First-principles data

rigid-ion Morse (force field) predicts that karrooite (magnesium dititanate) (Cmcm) ((001) plane strained biaxially by +1.5%) has a cell volume per atom of 11.9 Å³ per atom. In the lab, unstrained MgTi2O5 (Cmcm) shows a volume of 11.37 Å³/atom (diffraction). PET-OMat-S (machine-learned potential) predicts that In3Al3N5P (P3m1) has an E_form of -0.45 eV atom⁻¹. GGA-PBE predicts that Ti3Ta3C4Si2 (P3m1) ((0001) plane strained biaxially by -1.6%) has a cell volume per atom of 12.4 Å³ per atom. GGA-PBEsol gives CoCu2 (P-3m1) a min. optical phonon freq. at Γ (imag. as negative) of 105.4 cm⁻¹. MACE-MPA-0 (machine-learned potential) predicts that CuNbO3 (R-3c) has a cell volume per atom of 11.6 Å³ per atom. Measurements on CuNbO3 (C2/m) find a volume of 13.54 Å³/atom (diffraction). PBE+U gives Sr2GdMn3O7 (Pmmm) an E_form of -2.64 eV atom⁻¹. PET-OMAD-S (machine-learned potential) predicts that W2CGe (R-3m) (remark: doubtful: it relaxed to a cell whose proportions differ from the given one's by over 8%) has a cell volume per atom of 13.0 Å³ per atom. MACE-MPA-0+D3(BJ) (machine-learned potential) predicts that Cd3Zn5O8 (Pm) has an E_form of -1.40 eV atom⁻¹.